DFT results

| Formula | Space group | Case | Theory | Remark | Cell volume per atom [A^3/atom] | measured |
|---|---|---|---|---|---|---|
| MgCd3Hg2Te6 | P3m1, No. 156 | - | HISS+SOC | - | 34.4 | - |
| Sc2S2Se | Immm, No. 71 | - | r2SCAN | - | 22.9 | - |
| Ni2AuSn2 | P3m1, No. 156 | at p = 12 GPa | PBEsol | - | 15.5 | - |
| LiZnAs | P63/mmc | - | PET-OMAD-S (machine-learned potential) | - | 17.7 | - |
| ordered Mg0.2Cd0.8Te | R3m, No. 160 | ε_[1-100] = +0.75%, uniaxial | PET-MAD-S 1.6 (machine-learned potential) | - | 35.0 | - |
| zinc-blende mercury telluride | - | biaxial ε∥ = +0.5%, (110) plane | PBEsol+SOC | - | 34.6 | unstrained HgTe (F-43m): volume 33.50 Å³/atom (diffraction) |
| Y2AlC | R-3m, No. 166 | - | r2SCAN | - | 21.9 | - |
| Rb2NaTeH | P4/mmm | - | PET-OMat-S (machine-learned potential) | - | 32.2 | - |
| CsCuSe | Cmcm, No. 63 | - | AM05 | doubtful: it relaxed to a cell whose proportions differ from the given one's by over 8% | 39.1 | - |
| AlB2N3 | P-4m2, No. 115 | biaxial ε∥ = +1%, (001) plane | r2SCAN | - | 7.4 | - |
| RbAuSe | Cmcm, No. 63 | - | HSE06 | - | 34.6 | volume 31.76 Å³/atom (diffraction) |
| ordered CsYMg0.5Zn0.5Se3 | Amm2, No. 38 | - | PET-MAD-S 1.6 (machine-learned potential) | - | 31.2 | - |
| ordered In0.25Ga0.75N | R3m, No. 160 | - | SevenNet-0 (machine-learned potential) | - | 12.8 | - |
| PS | C2/c | at 3 GPa | LDA | - | 18.4 | PS (C2/c) at ambient pressure: volume 23.57 Å³/atom (diffraction) |
| Hf2AlO | P6_3/mmc, No. 194 | - | r2SCAN | - | 15.4 | - |
| LuInSe2 | Cm, No. 8 | - | HSE06 | - | 27.9 | - |